First-principles data

hybrid DFT (HSE06) predicts that Au2ZnSiTe4 (I-4) has a lattice constant a of 6.219 Å, a lattice constant c of 12.12 Å, a density of 7.073 g/cm³ and a mean distance to the nearest neighbour of 2.610 Å.

DFT (r2SCAN) predicts that L10 MnPd (P4/mmm) (+3% uniaxial strain along [001]) has a lattice constant a of 2.855 Å, a lattice constant c of 3.665 Å, a density of 8.971 g/cm³, a mean distance to the nearest neighbour of 2.726 Å, a shortest distance from Pd to its first shell of neighbours of 2.726 Å and a longest distance from Pd to its first shell of neighbours of 2.855 Å. Measurements on unstrained MnPd (P4/mmm) find a = 2.877, c = 3.585 Å (diffraction).

r2SCAN+rVV10 predicts that galena (PbS) has a lattice constant a of 5.942 Å, a density of 7.576 g/cm³ and a mean distance to the nearest neighbour of 2.971 Å. In the lab, it shows a = 5.92 Å (NaCl type, 298 K) and a density of 7.61 g/cm³ (cubic).

DFT (r2SCAN) predicts that Li₂W₃ (No. 139) has a lattice constant a of 3.100 Å, a density of 11.82 g/cm³, a mean distance to the nearest neighbour of 2.696 Å and a mean distance from W to its 8 nearest neighbours of 2.725 Å.

hybrid DFT (HSE06) predicts that Ga₄In₃P₆As (No. 160) ((0001) in-plane biaxial strain of +3%) has a lattice constant a of 4.137 Å, a lattice constant c of 68.18 Å, a density of 4.358 g/cm³, a mean distance to the nearest neighbour of 2.437 Å, a shortest distance from As to its first shell of neighbours of 2.514 Å and a longest distance from As to its first shell of neighbours of 2.641 Å.

hybrid DFT (HSE06) gives ZnPb₃STe₂Se (No. 6) (+1.2% axial strain in the [001] direction) a lattice constant a of 7.536 Å, a lattice constant b of 4.365 Å, a lattice constant c of 7.842 Å, a density of 6.920 g/cm³, a mean distance to the nearest neighbour of 2.708 Å and a shortest distance from S to its first shell of neighbours of 2.775 Å.

DFT (r2SCAN) predicts that NbRbSe₃ (No. 36) has a lattice constant a of 7.480 Å, a lattice constant b of 12.82 Å, a lattice constant c of 6.188 Å, a density of 4.649 g/cm³, a mean distance to the nearest neighbour of 2.685 Å and a shortest distance from Se to its first shell of neighbours of 2.413 Å.

DFT (r2SCAN) predicts that C54 TiSi₂ (-1.2% axial strain in the [100] direction) has a lattice constant a of 4.719 Å, a lattice constant b of 8.231 Å, a lattice constant c of 8.548 Å, a density of 4.163 g/cm³, a mean distance to the nearest neighbour of 2.526 Å and a shortest distance from Si to its first shell of neighbours of 2.516 Å. In the lab, TiSi2 (Fddd) shows a = 4.8, b = 8.27, c = 8.55 Å (quoted from Rosenkranz and Frommeyer, on the paper's own axes). In the lab, unstrained TiSi2 (C54, Fddd) shows a density of 4.12 g/cm³ (calculated from lattice constants, X-ray).

DFT (r2SCAN) gives Pt₃Ti₃GeSi₂ (No. 44) a lattice constant a of 4.166 Å, a lattice constant b of 12.50 Å, a lattice constant c of 5.895 Å, a density of 9.276 g/cm³ and a mean distance to the nearest neighbour of 2.525 Å.

DFT-PBEsol predicts that Cs₂SeSO₅ (No. 1) (remark: doubtful) has a lattice constant a of 5.285 Å.

DFT (r2SCAN) predicts that InGa5Sb6 (R3) has a lattice constant a of 7.569 Å, a lattice constant c of 21.63 Å, a density of 5.543 g/cm³, a mean distance to the nearest neighbour of 2.667 Å, a shortest distance from In to its first shell of neighbours of 2.801 Å and a longest distance from In to its first shell of neighbours of 2.805 Å.

hybrid DFT (HSE06) gives HfBaS₃ (No. 167) a lattice constant a of 7.088 Å, a lattice constant c of 16.98 Å, a density of 5.555 g/cm³ and a mean distance to the nearest neighbour of 2.645 Å.

hybrid DFT (HSE06) predicts that InCs₂Br₅ (No. 123) has a lattice constant a of 7.872 Å, a lattice constant c of 5.528 Å, a density of 3.781 g/cm³, a mean distance to the nearest neighbour of 2.982 Å and a mean distance from Cs to its 10 nearest neighbours of 3.927 Å.

DFT (r2SCAN) gives W₂Pd₂TiHf (No. 44) (+1.5% axial strain in the [010] direction) a lattice constant a of 5.039 Å, a lattice constant b of 5.283 Å, a lattice constant c of 7.727 Å, a density of 13.03 g/cm³, a mean distance to the nearest neighbour of 2.694 Å and a shortest distance from Hf to its first shell of neighbours of 3.020 Å.

DFT (r2SCAN) predicts that Ba2N2Te (C2/m) has a lattice constant a of 7.975 Å, a lattice constant b of 4.586 Å, a lattice constant c of 8.313 Å, a density of 5.106 g/cm³, a mean distance to the nearest neighbour of 2.267 Å and a β of the conventional cell of 113.0 °.

DFT (r2SCAN) predicts that Al₂GaAs₃ (No. 119) ((110) in-plane biaxial strain of -1.2%) has a lattice constant a of 4.014 Å, a lattice constant c of 16.79 Å, a density of 4.279 g/cm³, a mean distance to the nearest neighbour of 2.445 Å, a shortest distance from Ga to its first shell of neighbours of 2.449 Å and a longest distance from Ga to its first shell of neighbours of 2.449 Å.

DFT (r2SCAN) gives Al₂GaInP₄ (No. 38) ((001) in-plane biaxial strain of -0.5%) a lattice constant a of 3.921 Å, a lattice constant b of 7.857 Å, a lattice constant c of 11.19 Å, a density of 3.493 g/cm³, a mean distance to the nearest neighbour of 2.380 Å and a shortest distance from Al to its first shell of neighbours of 2.339 Å.

DFT (r2SCAN) gives AlScY₂S₆ (No. 146) a lattice constant a of 6.606 Å, a lattice constant c of 17.34 Å, a density of 3.361 g/cm³ and a mean distance to the nearest neighbour of 2.509 Å.

DFT (r2SCAN) gives AlB₃As₄ (No. 160) a lattice constant a of 3.525 Å, a lattice constant c of 35.33 Å, a density of 4.707 g/cm³, a mean distance to the nearest neighbour of 2.111 Å, a shortest distance from B to its first shell of neighbours of 2.072 Å and a longest distance from B to its first shell of neighbours of 2.145 Å.

DFT (r2SCAN) predicts that SrAl4O7 (C2/c) (+2% biaxial strain in the (001) plane) has a lattice constant a of 13.32 Å, a lattice constant b of 9.210 Å, a lattice constant c of 5.502 Å, a density of 3.166 g/cm³, a mean distance to the nearest neighbour of 1.820 Å and a shortest distance from Sr to its first shell of neighbours of 2.536 Å. Measurements on SrAl4O7 (C2/c) find a = 13.039, b = 9.011, c = 5.536 Å (crystal structure refinement, on the paper's own axes). Measurements on SrAl4O7 (β, orthorhombic, Cmme) find a density of 4.84 g/cm³ (single crystal, X-ray density, phase prepared at high pressure).

DFT-PBEsol gives Ga5P3As2 (Cm) (at 3 GPa) a lattice constant a of 12.80 Å, a lattice constant b of 3.862 Å, a lattice constant c of 9.455 Å, a density of 4.827 g/cm³, a mean distance to the nearest neighbour of 2.345 Å and a shortest distance from P to its first shell of neighbours of 2.325 Å.

DFT (r2SCAN) predicts that InBi₂S₄Cl (No. 12) has a lattice constant a of 12.53 Å, a lattice constant b of 3.916 Å, a lattice constant c of 8.846 Å, a density of 5.971 g/cm³, a mean distance to the nearest neighbour of 2.699 Å and a β of the conventional cell of 116.9 °.

DFT (r2SCAN) gives Rh₅Nb (No. 65) ((001) in-plane biaxial strain of -2.4%) a lattice constant a of 3.757 Å, a lattice constant b of 11.23 Å, a lattice constant c of 3.952 Å, a density of 12.10 g/cm³, a mean distance to the nearest neighbour of 2.630 Å and a shortest distance from Nb to its first shell of neighbours of 2.623 Å.

r2SCAN+D3(BJ) predicts that Sn₂S₂SeTe (No. 6) has a lattice constant a of 6.235 Å, a lattice constant b of 3.826 Å, a lattice constant c of 6.601 Å, a density of 5.357 g/cm³, a mean distance to the nearest neighbour of 2.672 Å and a mean distance from Sn to its 6 nearest neighbours of 2.704 Å.